First-principles data

Mg5S2SeTe2 [R3m] was studied in HSE06, where its computed direct band gap equals 2.388 eV and its directionally averaged hole effective mass (harmonic mean) equals 0.507 m_e.
Within BEEF-vdW, Ge₂S₃Te [P3m1] is found to have a formation energy of -0.13 eV atom⁻¹.
Within PBEsol, InZnF₃ [Pm-3m] is found to have a formation energy of -2.00 eV atom⁻¹.
BeTe [P4₂/mnm] was studied in r²SCAN, where its atomic volume equals 23.8 Å³/atom.
Within HSE06+D3(BJ), ZrSnPtS₆ [P3m1] ([11-20], [1-100] shear strain component = +0.75%) (remark: without LO-TO splitting) is found to have an ω_max(Γ) of 384 cm-1.
PtSnS [Pca2₁] was studied in r²SCAN, where its formation energy equals -0.67 eV atom⁻¹.
Within PET-OMat-S (machine-learned potential), MoIr₅ [Cmmm] (at 4 GPa) (remark: without LO-TO splitting) is found to have an ω_max(Γ) of 233 cm-1.
Within rVV10, GeSnS₂Se₂ [Cm] is found to have an atomic volume of 23.7 Å³/atom.
Within HSE06, chalcopyrite CuGaSe₂ [I-42d] is found to have a computed direct band gap of 1.365 eV. Experiment gives it a band gap of 1.67 eV (chalcopyrite, direct).
Mg4ZnS2Se3 [Imm2] (-0.75% biaxial strain in the (001) plane) was studied in PBEsol, where its softest optical mode frequency at q = 0 (negative if unstable) equals 46.63 cm-1, its mean electronic dielectric constant ε∞ equals 4.922 and its isotropically averaged refractive index n(λ → ∞) equals 2.219.
Y₂Au₂Sn [Immm] (same cell size and shape as Y₂Pt₂Sn) was studied in r²SCAN, where its near-Fermi-level density of states (DOS, window half-width ≈ 0.2 eV) equals 0.657 states/eV per atom, its directionally averaged bare plasma frequency equals 4.090 eV and its ⟨ρλ⟩ (orientational average) equals 15.81 10⁻¹⁶ Ω m².
Within PBE0+SOC, stannite Cu₂HgSiTe₄ (ε_[100] = -0.8%, uniaxial) is found to have a computed band gap Eg of 1.27 eV.
Within HISS, KGaGeSe3S [P1] is found to have a computed band gap Eg of 3.80 eV.
Within HSE06, KNa₂TlBr₂Cl₂ [P2/m] is found to have an atomic volume of 30.0 Å³/atom.
Within r2SCAN+rVV10, Cu₂NiCo [P4/mmm] is found to have a magnetic moment of 0.68 μB/atom.
Within N12, HgWO4 [I41/a] is found to have an electron effective mass m* of 0.57 m_e.
Within PBEsol, SrCaSn₃O₈ [Cm] is found to have a VRH shear modulus G of 45.85 GPa, a Young's modulus (Voigt–Reuss–Hill average) of 121.0 GPa, a Γ-point frequency of the computational cell's topmost phonon branch of 603.4 cm-1, an excess enthalpy over a mechanical mixture of C2/m Ca₂Sn₃O₈ and C2/m Sr₂Sn₃O₈ of 4.867 meV atom⁻¹, a VRH Poisson's ratio of 0.319 and a longitudinal wave velocity of the polycrystalline aggregate of 5.628 km/s.
Ti₂AuC [P6₃/mmc] was studied in HSE06, where its near-Fermi-level density of states (DOS, window half-width ≈ 0.2 eV) equals 0.563 states/eV per atom.
BaPb₂V₆O₁₈ [C2] was studied in PBEsol (remark: doubtful: the cell and its end members may not have kept one structure), where its excess enthalpy over a mechanical mixture of C222 BaV₂O₆ and C222 PbV₂O₆ equals 0.035 meV atom⁻¹.
Within r²SCAN, ringwoodite (Mg₂SiO₄) (-3.6% biaxial strain parallel to (001), zero out-of-plane strain) is found to have a softest optical mode frequency at q = 0 (negative if unstable) of 218.7 cm-1, a mean electronic dielectric constant ε∞ of 2.875, an isotropically averaged refractive index n(λ → ∞) of 1.696 and a birefringence n∥ − n⊥ relative to the optic axis of 0.014. As measured, unstrained Mg2SiO4 (forsterite, Pnma) has a size of the birefringence of 0.035 (at 589 nm). As measured, unstrained Mg2SiO4 (olivine) has a refractive index of 1.651 (at 589 nm, mean index).
Within PET-OMAD-S (machine-learned potential), CO₂ [C222₁] is found to have an atomic volume of 7.9 Å³/atom. As measured, CO2 (Pa-3) has a volume of 14.82 Å³/atom (150 K, diffraction).
TeO₂ [Fdd2] ([100], [010] shear strain component = +3%) was studied in r²SCAN (remark: without LO-TO splitting), where its ω_max(Γ) equals 764 cm-1. When TeO2 (P41212) is measured, the highest zone-centre phonon is 786 cm⁻¹ (at 85 K, by Raman scattering, on a single crystal).
Zn₃InAlS₆ [R3m] (same cell size and shape as Zn₃GaAlS₆) was studied in rVV10, where its softest optical mode frequency at q = 0 (negative if unstable) equals 30.78 cm-1.
Within MACE-MPA-0 (machine-learned potential), VCu₂ [Cmcm] is found to have an atomic volume of 12.5 Å³/atom.